## Fe₂MnLa₃C₆ in Amm2, (131)-oriented surface
DFT (r2SCAN) results
E_surf: 1.3 J m-2

## TlPm₃Ca₃GeN₂ in R-3m, (10-14)-oriented surface
r²SCAN+rVV10 results
work function φ: 2.3 eV

## PtZr₂Sb₄ in C2/m
r²SCAN+rVV10 results
volume per atom: 23 Å³/atom

## Al₅O₃N₃ in Pmm2
diffusion Monte Carlo on cohesion (with LDA's fixed nodes) results
DMC cohesive energy: 5.99 eV/atom

## SnCrCuSe₄ in Imma
DFT (r2SCAN) results
largest site-resolved magnetic moment: 2.91 μ_B
net magnetization: 0.00 T
energetic preference for ferromagnetism over the lowest-lying alternative ordering: -16 meV per magnetic atom

## Zn₂AlO₆As in P2₁/c
r²SCAN+rVV10 results
formation energy per atom: -2.0 eV/atom

## VI₃ in P4₂/m
a test of r²SCAN+U+rVV10's magnetic order (no splitting calculated) results
remark: not an altermagnet
HSE06-calculated average altermagnetic (AM) splitting of opposite-spin bands: 0.000 eV

## V3BC2 in Cmcm, no spin
DFT (r2SCAN) results
crystallographic density D_x: 5.57 g/cm^3
E_coh: 6.57 eV/atom
density of states at the Fermi energy: 0.479 per eV per atom

## NiAsO₄ in P2₁/c
r²SCAN+U results
volume per atom: 9 Å³/atom

## Ag2ZnSiS4 in I-4
r²SCAN+rVV10 results
compression modulus: 71 GPa

## WO3 in P31c
r²SCAN+rVV10 results
volume per atom: 15 Å³/atom
experiment: WO3 (P21/c): volume = 13.22 Å³/atom (diffraction)

## Sn₈Mn₁₆Nb₇Ta in Pmm2
DFT (r2SCAN) results
crystallographic density D_x: 8.13 g/cm^3
formation energy with respect to competing phases: 4 meV atom⁻¹
E_coh: 4.20 eV/atom
density of states at the Fermi energy: 0.72 per eV per atom

## MoMgY₂O₆ in Pmmn
DFT (r2SCAN) results
remark: the magnetic order is undecided
largest site-resolved magnetic moment: 1.03 μ_B
net magnetization: 0.00 T
absolute value of the spin polarization at E_F: 0.00 %
energetic preference for ferromagnetism over the lowest-lying alternative ordering: 0.0 meV per magnetic atom

## Sb₅B₂₄O₂N₂₂Br₆F in P1
diffusion Monte Carlo on cohesion (with LDA's fixed nodes) results
DMC cohesive energy: 5.95 eV/atom

## Ir₂CoS₅ in P-1
r²SCAN+rVV10 results
absolute value of the spin polarization at E_F: 86 %

## ZrMnGeN₃ in Pc
DFT (r2SCAN) results
total magnetic moment per atom: 0.0 μB per atom